DFT results

Within PBEsol+SOC, Br5 Mo1 Na2 O1 (#107) (remark: not the ground state) is found to have a max. atomic spin moment m_s of 0.834 μ_B and a magnitude of the largest atomic orbital magnetic moment of 0.015 μ_B.

Within r2SCAN+rVV10, Mg3 O4 V1 (#13) (-2.4% equibiaxial strain in (100)) is found to have a max. atomic spin moment m_s of 2.224 μ_B, a strain-induced change in total energy of 13.37 meV atom⁻¹ and a half-trace of the in-plane stress tensor (compression negative) of -9.869 GPa.

Cs2KCuF6 double perovskite was studied in PBEsol+D3(BJ), where its max. atomic spin moment m_s equals 1.125 μ_B.

H6 Lu1 Os1 (#166) was studied in HSE (remark: doubtful: the result may have an error that comes from the set-up or the analysis), where its max. atomic spin moment m_s equals 0.447 μ_B.

Na1 O2 Sm1 (#141) was studied in LDA+U, where its max. atomic spin moment m_s equals 4.861 μ_B.

O12 V6 W1 (#148) was studied in MGGAC, where its max. atomic spin moment m_s equals 1.853 μ_B.

Within r2SCAN+rVV10, Ca1 F6 Mn1 (#148) (+1% equibiaxial strain in (0001)) (remark: doubtful: it relaxed to a cell whose proportions differ from the given one's by over 8%) is found to have a max. atomic spin moment m_s of 2.567 μ_B, a strain-induced change in total energy of 0.258 meV atom⁻¹ and a half-trace of the in-plane stress tensor (compression negative) of 0.341 GPa.

As measured, unstrained Ni2SiO4 (Pnma) has an ordered moment of 2.03 μB (for Ni, 2 K, neutron powder diffraction). Ni2SiO4 (dinickel orthosilicate) (#227) (-1.6% equibiaxial strain in (110)) was studied in PBEsol+SOC, where its max. atomic spin moment m_s equals 1.553 μ_B and its magnitude of the largest atomic orbital magnetic moment equals 0.144 μ_B.